At the DFT-r2SCAN level, 4H-SiC shows a total magnetic moment per atom of 0.0 μB/atom. According to r2SCAN+U, K2CuMoF6 (#164) has an E_form of -2.5 eV atom⁻¹. At the DFT-r2SCAN level, Fe(OH)3 (#173) shows an atomic volume of 7 Å³/atom. In the lab, CaPdPb (P-62m) shows a volume of 23.00 Å³/atom (diffraction). According to DFT-r2SCAN, CaPdPb (#189) has an atomic volume of 23 Å³/atom. According to DFT-r2SCAN, LaCeIr4P4 (P4mm) has a bulk modulus B of 186 GPa. According to DFT-HSE06, CsRbSn2O3 (#166) has a computed band gap of 1.7 eV. According to DFT-r2SCAN, Mn3FeAs2 (#115) has a total magnetic moment per atom of 0.0 μB/atom. At the r2SCAN+U level, RbCr2OF5 (I41md) shows a largest local moment of 2.26 μ_B, a volume magnetization μ_0M of 0.00 T and a ferromagnetic stabilization energy relative to the lowest competing magnetic order of -13 meV per magnetic atom. Experiment gives Sb2TeSe2 (R3m) a volume of 28.79 Å³/atom (diffraction). At the r2SCAN+D4 level, Sb2TeSe2 (R-3m) shows an atomic volume of 29 Å³/atom. According to r2SCAN+rVV10, Tl2HfSnSe4 (#15) has an atomic volume of 27 Å³/atom. According to r2SCAN+U, KCrF4 (#127) has a total magnetic moment per atom of 0.0 μB/atom. At the DFT-r2SCAN level, NaLiO (P-43m) shows a total magnetic moment per atom of 0.0 μB/atom.